{"compound": "UNi6Ge4", "space_group": "P-6m2, #187", "method": "r2SCAN", "max. atomic moment [μ_B]": 2.26, "volume magnetization μ0M [T]": 0.27, "magnitude of the spin polarization at the Fermi level [%]": 37}
{"compound": "Cu3Au-type TiZn3", "method": "r2SCAN", "max. atomic moment [μ_B]": 0.70, "volume magnetization μ0M [T]": 0.00, "magnitude of the spin polarization at the Fermi level [%]": 0.00, "energy gain of the FM state over the most stable alternative spin configuration [meV per magnetic atom]": -26}
{"compound": "Ta2Cr", "space_group": "P42/mnm, #136", "method": "r2SCAN+rVV10", "max. atomic moment [μ_B]": 1.98, "volume magnetization μ0M [T]": 0.05, "magnitude of the spin polarization at the Fermi level [%]": 8}
{"compound": "hexagonal iron germanide", "space_group": "P6/mmm, #191", "experimental value": "ordered moment 1.5 μB (B35-type hexagonal kagome (CoSn type), single crystal, for Fe, neutron scattering); FeGe (B20, P213): saturation moment per atom 0.5 μB (bulk, field-saturated helimagnet)", "method": "r2SCAN", "remark": "the magnetic order is undecided", "max. atomic moment [μ_B]": 2.33, "volume magnetization μ0M [T]": 0.00, "magnitude of the spin polarization at the Fermi level [%]": 0.00, "energy gain of the FM state over the most stable alternative spin configuration [meV per magnetic atom]": -1.9}
{"compound": "Fe13Ge3", "space_group": "Pm-3m, #221", "method": "r2SCAN", "max. atomic moment [μ_B]": 2.89, "volume magnetization μ0M [T]": 2.02, "magnitude of the spin polarization at the Fermi level [%]": 48, "energy gain of the FM state over the most stable alternative spin configuration [meV per magnetic atom]": 101}
{"compound": "Mn13Ga4Ge2Sb2O28", "space_group": "C2/m, #12", "method": "r2SCAN+U", "remark": "the magnetic order is undecided", "max. atomic moment [μ_B]": 4.32, "volume magnetization μ0M [T]": 0.10, "energy gain of the FM state over the most stable alternative spin configuration [meV per magnetic atom]": -45}
{"compound": "VZnAl2", "space_group": "I4/mmm, #139", "method": "r2SCAN", "max. atomic moment [μ_B]": 1.24, "volume magnetization μ0M [T]": 0.00, "magnitude of the spin polarization at the Fermi level [%]": 0.00, "energy gain of the FM state over the most stable alternative spin configuration [meV per magnetic atom]": -6}
{"compound": "Fe2WO6", "space_group": "P42/mnm, #136", "method": "r2SCAN", "max. atomic moment [μ_B]": 3.84, "volume magnetization μ0M [T]": 0.00, "energy gain of the FM state over the most stable alternative spin configuration [meV per magnetic atom]": -158}
{"compound": "K3IrO4", "space_group": "P2/c", "method": "r2SCAN", "max. atomic moment [μ_B]": 0.77, "volume magnetization μ0M [T]": 0.00, "energy gain of the FM state over the most stable alternative spin configuration [meV per magnetic atom]": -4}
{"compound": "Ru2MoAl", "space_group": "Fm-3m, #225", "method": "r2SCAN", "max. atomic moment [μ_B]": 0.43, "volume magnetization μ0M [T]": 0.00, "magnitude of the spin polarization at the Fermi level [%]": 0.00, "energy gain of the FM state over the most stable alternative spin configuration [meV per magnetic atom]": -7}
{"compound": "CuMn2O6", "space_group": "P-31m, #162", "method": "r2SCAN+U", "max. atomic moment [μ_B]": 2.52, "volume magnetization μ0M [T]": 0.41, "magnitude of the spin polarization at the Fermi level [%]": 100, "energy gain of the FM state over the most stable alternative spin configuration [meV per magnetic atom]": -67}
{"compound": "Ni2NbBO6", "space_group": "Pnma", "method": "HSE06", "max. atomic moment [μ_B]": 1.71, "volume magnetization μ0M [T]": 0.00, "energy gain of the FM state over the most stable alternative spin configuration [meV per magnetic atom]": -1}
{"compound": "ScFe4Al8", "space_group": "I4/mmm, #139", "experimental value": "ordered moment 1.19 μB (single crystal, for Fe, 8 K, single-crystal neutron diffraction)", "method": "r2SCAN", "max. atomic moment [μ_B]": 1.92, "volume magnetization μ0M [T]": 0.42, "magnitude of the spin polarization at the Fermi level [%]": 44, "energy gain of the FM state over the most stable alternative spin configuration [meV per magnetic atom]": 10}
{"compound": "SrNi2V2O8", "space_group": "I41cd, #110", "method": "r2SCAN+U", "max. atomic moment [μ_B]": 1.68, "volume magnetization μ0M [T]": 0.00, "energy gain of the FM state over the most stable alternative spin configuration [meV per magnetic atom]": -15}
{"compound": "Hf3FeN", "space_group": "Cmcm, #63", "method": "r2SCAN", "max. atomic moment [μ_B]": 1.65, "volume magnetization μ0M [T]": 0.00, "magnitude of the spin polarization at the Fermi level [%]": 0.00, "energy gain of the FM state over the most stable alternative spin configuration [meV per magnetic atom]": -64}
{"compound": "Zn16Hf7OsO32", "space_group": "C2/m, #12", "method": "r2SCANh", "remark": "the magnetic order is undecided", "max. atomic moment [μ_B]": 1.04, "volume magnetization μ0M [T]": 0.03}